{"formula": "Sr3Ga2SnPb", "sg": "Imm2, orthorhombic", "xc": "PET-OMAD-S (machine-learned potential)", "lowest q = 0 optical phonon frequency ν_opt (minus sign if imaginary) [cm-1]": 22.38}
{"formula": "Sr2CdP2", "sg": "Cmc21, orthorhombic", "xc": "HSE06", "remark": "without LO-TO splitting", "highest phonon wavenumber at q = 0 (without LO–TO splitting) [cm-1]": 266}
{"formula": "hcp Ca", "sg": "P63/mmc", "xc": "MEAM (force field)", "energy relative to fcc [meV/atom]": 5.02}
{"formula": "Ta2NbMn3Co3Ga3", "sg": "Imm2, orthorhombic", "xc": "MACE-MPA-0 (machine-learned potential)", "aggregate shear-wave velocity V_S [km/s]": 2.878, "θ_D from the mean sound velocity [K]": 403.6}
{"formula": "W4MoC5", "sg": "P-6m2, hexagonal", "xc": "HSEsol", "N(E) within ~0.2 eV of E_F [states/eV per atom]": 0.105}
{"formula": "AgCuIn2Bi2", "sg": "F222", "xc": "HSE06", "remark": "doubtful: it relaxed to a cell whose proportions differ from the given one's by over 8%", "N(E) within ~0.2 eV of E_F [states/eV per atom]": 0.315}
{"formula": "HfPtGa", "sg": "P-6m2, hexagonal", "xc": "PBEsol+SOC", "mean atomic volume [A^3/atom]": 16.4}
{"formula": "Al5C3N", "sg": "P63mc", "xc": "PBEsol", "remark": "without LO-TO splitting", "highest phonon wavenumber at q = 0 (without LO–TO splitting) [cm-1]": 864, "experiment": "highest zone-centre phonon 855 cm⁻¹ (powder, Raman backscattering)"}
{"formula": "Be6S5O", "sg": "P31m, trigonal", "case": "-0.8% biaxial strain parallel to (0001)", "xc": "PBEsol+D3(BJ)", "mean atomic volume [A^3/atom]": 12.2}
{"formula": "L12 NbAl3", "xc": "HSE06", "remark": "doubtful: the k-mesh, or the interpolation on it, may be too coarse", "N(E) within ~0.2 eV of E_F [states/eV per atom]": 0.465, "average v_F [10⁵ m/s]": 5.597}
{"formula": "CaMg5As4", "sg": "P-3m1, trigonal", "case": "-1.5% biaxial strain parallel to (10-10)", "xc": "HSE12", "calculated smallest direct gap [eV]": 2.268, "energy difference ΔE with respect to the unstrained lattice [meV/atom]": 3.250, "average in-plane normal stress (+ tensile, − compressive) [GPa]": -1.604}
{"formula": "NaRuF6", "sg": "R-3, rhombohedral", "case": "+0.5% biaxial strain parallel to (0001)", "xc": "r2SCAN", "mean atomic volume [A^3/atom]": 14.6}
{"formula": "CdMg3TeSSe2", "sg": "Amm2, orthorhombic", "xc": "SevenNet-0 (machine-learned potential)", "shear modulus (VRH average) [GPa]": 16.16, "E_Hill [GPa]": 43.03, "VRH Poisson's ratio": 0.331, "longitudinal sound speed in the polycrystalline material [km/s]": 4.156, "aggregate shear-wave velocity V_S [km/s]": 2.088, "θ_D from the mean sound velocity [K]": 229.2}
{"formula": "TaVGe", "sg": "P-62m, hexagonal", "xc": "HSE06", "remark": "doubtful: it includes the strain energy of another functional's geometry", "heat of formation [eV/atom]": -0.57}
{"formula": "Sc2AlN3", "sg": "C2/m", "case": "on the lattice of Sc2GaN3", "xc": "PET-OMAD-S (machine-learned potential)", "lowest q = 0 optical phonon frequency ν_opt (minus sign if imaginary) [cm-1]": 108.4}
{"formula": "Mg2Cd3SSe4", "sg": "R3m, rhombohedral", "case": "+1.5% biaxial strain parallel to (0001)", "xc": "vdW-DF2", "calculated smallest direct gap [eV]": 0.650}